## TbGeO$_3$F (Cmc2$_1$)
r²SCAN results
remark: 4f levels left out
calculated minimum vertical gap between the valence and conduction bands: 4.39 eV

## Cu$_2$Sc$_2$Ge$_4$O$_{13}$ (P2$_1$/m)
r2SCAN+U results
shear modulus of elasticity: 44 GPa
Young modulus: 114 GPa

## intermetallic Ca$_2$Cu$_3$Zn$_8$Al$_6$ (P-1)
r²SCAN results
energy relative to competing phases: 7 meV per atom
N(E$_F$): 0.20 per eV per atom

## Pd$_{12}$P$_2$H$_5$ (Pmm2)
r²SCAN results
incompressibility: 170 GPa

## lanthanum osmium germanide LaOsGe$_3$ (I4mm)
r2SCAN+rVV10 results
net spin moment: 0.0 μB per atom

## YAgO2 (R-3m)
HSE results
calculated minimum vertical gap between the valence and conduction bands: 4.36 eV

## yttrium bismuth aluminum oxide YBiAl$_2$O$_6$ (R3)
r²SCAN results
crystal density: 7.06 g cm⁻³
energy relative to competing phases: 67 meV per atom
crystal binding energy relative to isolated atoms: 5.98 eV/atom

## Ca2GeS4 (Pnma)
HSE results
calculated minimum vertical gap between the valence and conduction bands: 3.75 eV

## InN (indium(III) nitride) (P4$_2$/mnm)
r²SCAN results
shear modulus of elasticity: 47 GPa
Young modulus: 126 GPa

## fluorite-type PtGa$_2$ (Fm-3m)
Meep, on r2SCAN results
WGP ER (λ = 365 nm): 25.7 dB
wire-grid polarizer transmittance at 365 nm: 65 %

## 2H-CuAlO2 (P63/mmc)
first-order quasi-harmonic phonons in HSE06 (with r2SCAN's k-mesh correction) results
quasi-harmonic atomic volume at 300 K (HSE06): 10.07 Å³/atom
degree of cancellation of the positive part of the thermal expansion by negative-γ phonon modes at 300 K with the HSE06 hybrid functional: 3 %
lattice thermal expansion coefficient (1/a)(da/dT) at 300 K using HSE06: 8.1 10⁻⁶/K
thermal expansion coefficient along the b axis at 300 K (HSE06): 8.1 10⁻⁶/K
axial TEC (1/c)(dc/dT) at 300 K from HSE06: 2.5 10⁻⁶/K
minimum linear thermal expansion coefficient over all directions at 300 K (HSE06): 2.5 10⁻⁶/K
measured: volume = 9.99 Å³/atom (diffraction); CuAlO2 (delafossite, R-3m): linear thermal expansion coefficient = 11 10⁻⁶/K (along a), linear thermal expansion coefficient = 4.1 10⁻⁶/K (along c, 298 to 1273 K)

## erbium nickel silicide (ErNi₆Si₄) (#187)
phonons alone in r2SCAN, at 300 K results
r2SCAN electron mean free path at 300 K: 8.0 nm

## intermetallic YInAl (P6$_3$/mmc)
r²SCAN results
incompressibility: 70 GPa

## thallium barium niobium oxide TlBa$_2$NbO$_6$ (R-3), carriers: electrons
HSE results
minimum vertical separation between the two lowest conduction bands near the CBM (HSE06, up to 5 eV): 1.40 eV

## Al2Ge4O9 (R3)
HSE results
net spin moment: 0.0 μB per atom

## RhAsSe (Pmn2$_1$)
HSE results
calculated minimum vertical gap between the valence and conduction bands: 1.60 eV

## Zn$_2$GeSiSb$_4$ (I-4), (121) facet
r²SCAN results
surface formation energy: 0.6 J/m2

## WB$_6$O$_{12}$ (R-3), temperature: 300
Boltzmann equation in r2SCAN results
lattice thermal conductivity (κ$_{xx}$ + κ$_{yy}$ + κ$_{zz}$)/3 at 300 K (r2SCAN, BTE): 2.61 W/(m·K)
r2SCAN phonon thermal conductivity κ$_{ph}$ in the direction of poorest heat conduction at 300 K: 2.40 W/(m·K)
κ$_{ph}$ anisotropy (most conductive over least conductive direction) at T = 300 K in r2SCAN: 1.3
mean phonon Γ/ω (r2SCAN, 300 K): 3.0 %
Wigner coherence term as a fraction of the total lattice thermal conductivity at 300 K (r2SCAN, Boltzmann transport): 13.19 %

## Na2CuTiO4 (C2/c)
r2SCAN+U results
net spin moment: 0.0 μB per atom

## orthorhombic MgSiN2 (Pna21), (110) surface
r²SCAN results
remark: may be polar
surface formation energy: 2.4 J/m2

## intermetallic WRuOs (Cmcm), (110) facet
r²SCAN results
surface formation energy: 2.9 J/m2

## rubidium hafnium oxide Rb$_2$HfO$_3$ (Cmce)
r2SCAN0 results
high-frequency relative permittivity: 2.58
lowest zone-center optical phonon frequency: 10 cm⁻¹
top of the phonon spectrum at Γ with the LO–TO correction applied: 878 cm⁻¹

## Ti$_3$B$_2$C$_2$ (R-3m)
r²SCAN results
crystal density: 4.74 g cm⁻³
energy relative to competing phases: 10 meV per atom
crystal binding energy relative to isolated atoms: 6.98 eV/atom
N(E$_F$): 0.13 per eV per atom

## V$_2$SnC MAX phase (P6$_3$/mmc)
r²SCAN results
shear modulus of elasticity: 80 GPa
Young modulus: 201 GPa

## intermetallic TaIr$_2$ (I4$_1$/amd)
r²SCAN results
volume: 15 Å³/atom

## magnesium platinum germanide MgPtGe (F-43m)
r²SCAN results
E$_{form}$: -0.6 eV/atom

## cesium magnesium cadmium telluride Cs$_2$MgCd$_2$Te$_4$ (Pnma)
r2SCAN+rVV10 results
volume: 38 Å³/atom

## cobalt nickel boride Co$_3$NiB$_2$ (Pma2), (111) facet
r²SCAN results
surface formation energy: 2.8 J/m2

## BeB$_2$CN$_4$ (Pmn2$_1$), (110) facet
r²SCAN results
surface formation energy: 2.0 J/m2

## intermetallic Li$_5$Cu$_2$Al$_2$ (P-3m1)
r²SCAN results
volume: 14 Å³/atom

## Pb$_2$SnGeTe$_4$ (Cm)
HSE results
volume: 33 Å³/atom

## intermetallic Ti$_4$Re$_3$ (I4/mmm)
GGA-PBEsol results
volume: 15 Å³/atom